DFT results

r²SCAN+SOC predicts that La2CuSi (Amm2, no. 38) has a volume of 25 Å³/atom.

r²SCAN+SOC predicts that IrRhCuSi (F-43m, no. 216) has a volume of 13 Å³/atom.

hybrid DFT (HSE06) predicts that Ta2NbAu6 (R-3m, no. 166) has a volume of 17 Å³/atom.

DFT-LDA predicts that LaPtSb (F-43m, no. 216) has a volume of 25 Å³/atom.

PET-OMAD-S (machine-learned potential) predicts that SrPd2Sb (R-3m, no. 166) has a volume of 23 Å³/atom.

DFT (PBEsol) gives Sb3GaP4 (P3m1, no. 156) a volume of 29 Å³/atom.

HSE12s gives TaNbWC2 (P2/m, no. 10) a volume of 12 Å³/atom.

BEEF-vdW predicts that beta-MoSi2 (P6222) (+1.2% biaxial strain in the (10-10) plane) has a volume of 14 Å³/atom. When unstrained MoSi2 (I4/mmm) is measured, the volume is 13.42 Å³/atom (diffraction).

DFT (PBEsol) predicts that ScZn3GaO6 (R3m, no. 160) has a volume of 11 Å³/atom.

DFT (r2SCAN) predicts that CdIn4As4Se (R3m) has a volume of 29 Å³/atom.

DFT (r2SCAN) gives RbNa2P (Pmmn, no. 59) a volume of 30 Å³/atom.

optB88-vdW gives GeO2 (Fddd, no. 70) a volume of 11 Å³/atom. Experimentally, GeO2 (P42/mnm) has a volume of 9.26 Å³/atom (diffraction).

DFT (r2SCAN) predicts that MgIn2SeSTe2 (P1, no. 1) has a volume of 32 Å³/atom.

MACE-MPA-0 (machine-learned potential) predicts that tialite (Al2TiO5) ([010] axis strained uniaxially by +2.4%) has a volume of 11 Å³/atom.

HISS gives HfZrTi2Ni4Ge4 (Pm, no. 6) a volume of 15 Å³/atom.

r²SCAN+D3(BJ)-ATM gives C2N2 (Pbca, no. 61) a volume of 16 Å³/atom.

r²SCAN+rVV10 gives NbMo2CrO6 (R3, no. 146) (remark: doubtful) a volume of 11 Å³/atom.

TM gives Ca2HgNSb (P4/mmm, no. 123) a volume of 22 Å³/atom.

DFT (r2SCAN) predicts that Al3BPAsSb2 (Amm2, no. 38) has a volume of 23 Å³/atom.

DFT (r2SCAN) gives V6SnSb (Pm-3, no. 200) a volume of 15 Å³/atom.

r²SCAN+D3(BJ) predicts that Nb5Ga (P2/m, no. 10) has a volume of 17 Å³/atom.

PET-OMat-S (machine-learned potential) gives Zr5TiSn2 (I4/mmm, no. 139) a volume of 22 Å³/atom.

rVV10 gives WMo2S5Se (P3m1, no. 156) a volume of 19 Å³/atom.

hybrid DFT (HSE06) predicts that CuAgCd2Ga2Se6 (P1) has a volume of 25 Å³/atom.